First-principles data

HSE gives Ba2TeCl2 (Pnma) a calculated energy band gap of 2.45 eV.
HSE gives monoclinic As2Se3 a calculated energy band gap of 2.00 eV. Measurements on it find a band gap of 1.8 eV.
HSE predicts that NaLa(CO3)2 (Pmc21) has a calculated energy band gap of 5.74 eV.
HSE gives α-GaHO2 a calculated energy band gap of 5.46 eV. In experiments on GaHO2 (Pnma), the band gap is 4.9 eV (nanostructure, UV-vis absorption).
r²SCAN predicts that Mg7N6Si (#72) has a calculated energy band gap of 2.23 eV.
HSE predicts that BaO9SeW2 (#4) has a calculated energy band gap of 5.14 eV.
HSE predicts that elpasolite Cs2F6NaSc has a calculated energy band gap of 9.44 eV.
HSE gives AlCuS4Zn2 (#121) a calculated energy band gap of 3.09 eV.
HSE predicts that Ba2VO4 (P21/c) has a calculated energy band gap of 2.57 eV.
HSE gives H5IO6 (P21/c) a calculated energy band gap of 4.68 eV.
r²SCAN+rVV10 gives zinc-blende SZn a calculated energy band gap of 2.70 eV. Experimentally, it has a band gap of 3.68 eV (zincblende, 300 K).
r²SCAN gives CScTa (#164) a calculated energy band gap of 0.00 eV.
r²SCAN predicts that CoZn (#123) has a calculated energy band gap of 0.00 eV.
HSE predicts that CdO6PdSe (#163) has a calculated energy band gap of 3.30 eV.
r²SCAN+rVV10 predicts that KLi2Sb (#59) has a calculated energy band gap of 1.39 eV.
HSE gives clausthalite (PbSe) a calculated energy band gap of 0.72 eV. Measurements on it find a band gap of 0.26 eV (NaCl type, at L).
HSE predicts that KAlH4 (Pnma) has a calculated energy band gap of 6.22 eV.
r²SCAN gives Cu4LaSi3 (#123) a calculated energy band gap of 0.00 eV.
HSE predicts that SrAlSiN3 (P21) has a calculated energy band gap of 4.61 eV.
G0W0 with spin-orbit coupling predicts that CdSbAs (C2) has a calculated energy band gap of 0.59 eV.
HSE gives GaInO5Zn2 (#194) a calculated energy band gap of 3.06 eV. Measurements on it find a band gap of 3.23 eV (powder, optical gap).
HSE predicts that In2O7V2 (#227) has a calculated energy band gap of 1.94 eV.
HSE predicts that SbSeSn (#12) has a calculated energy band gap of 0.59 eV.
HSE gives AgGaHg2Se4 (#121) a calculated energy band gap of 0.60 eV.